{"formula": "orthorhombic TiNbRu₃Al", "sg": "#38", "xc": "WC", "density of states within about 0.2 eV of the Fermi level [states/eV per atom]": 0.204}
{"formula": "trigonal RbAlBiH", "sg": "#156", "xc": "PBEsol", "volume [Å³/atom]": 27.5}
{"formula": "tetragonal Cd₃Hg₂Se₅", "sg": "#119", "xc": "MS1", "remark": "doubtful: the gap is so narrow that the bands may be crossed or inverted", "computed band gap [eV]": 0.10}
{"formula": "CaGa2O4", "sg": "Fd-3m", "xc": "PBEsol", "bulk modulus [GPa]": 158}
{"formula": "orthorhombic Cd₃Zn₂Se₂Te₃", "sg": "#44", "case": "+1% biaxial strain in the (010) plane", "xc": "LDA", "volume [Å³/atom]": 28.8}
{"formula": "trigonal CuAlS₂", "sg": "#156", "xc": "PBEsol", "volume [Å³/atom]": 18.2, "lab value": "CuAlS2 (I-42d): volume = 18.38 Å³/atom (diffraction)"}
{"formula": "orthorhombic Rb₂Li₄PSb", "sg": "#25", "xc": "PBEsol+D4", "remark": "doubtful", "static dielectric constant": 11.5}
{"formula": "rhombohedral RbK₂ScCl₆", "sg": "#148", "case": "+1.5% uniaxial strain along [11-20], other dimensions held", "xc": "PBEsol", "remark": "without LO-TO splitting", "highest zone-center phonon [cm-1]": 279}
{"formula": "CoNiCu", "sg": "Imm2", "xc": "MACE-MPA-0 (machine-learned potential)", "volume [Å³/atom]": 11.3}
{"formula": "monoclinic Rb₂KTlCl₄", "sg": "#10", "xc": "r²SCAN+SOC", "electron effective mass [m_e]": 0.83}
{"formula": "TiAgAl3", "sg": "P3m1", "xc": "HSE06", "remark": "without LO-TO splitting", "highest zone-center phonon [cm-1]": 340}
{"formula": "tetragonal Co₃TlAl₂", "sg": "#123", "case": "on the lattice of Co3GeAl2", "xc": "PBEsol", "remark": "without LO-TO splitting", "highest zone-center phonon [cm-1]": 456}
{"formula": "HgZn2SSe2", "sg": "P3m1", "xc": "PBEsol+D3", "bulk modulus [GPa]": 66}
{"formula": "tetragonal Mg₂Zn₃Se₅", "sg": "#119", "xc": "TM", "computed band gap [eV]": 1.96}
{"formula": "monoclinic MgZnHg₄S₅Se", "sg": "#8", "xc": "r2SCAN", "hole mass (harmonic mean over directions) [m_e]": 0.207, "highest zone-centre vibration of the computed cell [cm⁻¹]": 348.6, "energy of mixing from MgZn5S5Se and MgHg5S5Se in the Cm structure [meV/atom]": 3.148}
{"formula": "tetragonal VMnRu₂", "sg": "#123", "xc": "HSE06", "density of states within about 0.2 eV of the Fermi level [states/eV per atom]": 0.328, "spin polarisation near the Fermi level [%]": 61.57, "largest spin moment on one atom [μB]": 3.997}
{"formula": "tetragonal NiRhAl₂", "sg": "#119", "xc": "rVV10", "density of states within about 0.2 eV of the Fermi level [states/eV per atom]": 0.525, "mean Fermi velocity [10⁵ m/s]": 4.460}
{"formula": "Au5Sn", "sg": "P-1", "xc": "LDA", "computed band gap [eV]": 0.00, "lab value": "Au5Sn (R32): band gap = 0 eV (a metal, no gap)"}
{"formula": "CuSnTe2", "sg": "R-3m", "xc": "r2SCAN", "density [g/cm³]": 7.163, "mean distance to the nearest neighbour [Å]": 2.881, "lattice constant a [Å]": 4.161, "lattice constant c [Å]": 20.29, "mean distance from the Cu site to its 6 nearest neighbours [Å]": 2.820}
{"formula": "orthorhombic Mg₂ZrO₄", "sg": "#74", "xc": "r²SCAN+D3(BJ)-ATM", "remark": "doubtful", "hole mass (harmonic mean over directions) [m_e]": 1.772}
{"formula": "triclinic In₅SnBi₃Te", "sg": "#1", "xc": "MACE-MPA-0+D3(BJ) (machine-learned potential)", "elastic Debye temperature [K]": 127.3}
{"formula": "tetragonal In₅AlP₆", "sg": "#115", "xc": "GFN1-xTB (tight binding)", "shear modulus (Hill average) [GPa]": 26.70, "Young's modulus (Hill average) [GPa]": 70.97, "elastic constant C11 [GPa]": 110.4, "elastic constant C12 [GPa]": 41.64, "elastic constant C13 [GPa]": 57.25, "elastic constant C33 [GPa]": 88.83}
{"formula": "orthorhombic In₃AlAs₂Sb₂", "sg": "#25", "case": "+2% uniaxial strain along [010]", "xc": "PBEsol", "energy relative to the unstrained cell [meV/atom]": 2.485, "uniaxial stress, positive in tension [GPa]": 1.325}
{"formula": "Cu2TiSTe2", "sg": "C2/m", "case": "on the lattice of Cu2ZrSTe2", "xc": "HISS+SOC", "computed smallest direct gap [eV]": 1.038}
{"formula": "orthorhombic TiTa₂C₂", "sg": "#71", "xc": "PBEsol", "remark": "doubtful: it relaxed to a cell whose proportions differ from the given one's by over 8%", "volume [Å³/atom]": 12.5}
{"formula": "tetragonal Sr₃CaS₃O", "sg": "#123", "xc": "MACE-MPA-0 (machine-learned potential)", "bulk modulus [GPa]": 53}
{"formula": "tetragonal TiTaRu₄Al₂", "sg": "#123", "xc": "WC", "computed band gap [eV]": 0.00}
{"formula": "PdNO2Cl6", "sg": "Cmmm", "case": "at 1.5 GPa", "xc": "rVV10", "remark": "without LO-TO splitting", "highest zone-center phonon [cm-1]": 2235}
{"formula": "tetragonal Pd₃Al", "sg": "#127", "xc": "LDA", "computed band gap [eV]": 0.00}
{"formula": "orthorhombic Sc₂SSe₂", "sg": "#71", "case": "-1.5% biaxial strain in the (001) plane", "xc": "HSE06", "computed smallest direct gap [eV]": 1.752}
{"formula": "monoclinic Sn₅CdS₆", "sg": "#12", "case": "on the lattice of Pb5CdS6", "xc": "GW (G₀W₀@r²SCAN)", "computed smallest direct gap [eV]": 0.829}
{"formula": "monoclinic HfSn₂Se₆", "sg": "#12", "xc": "HISS", "computed smallest direct gap [eV]": 1.443}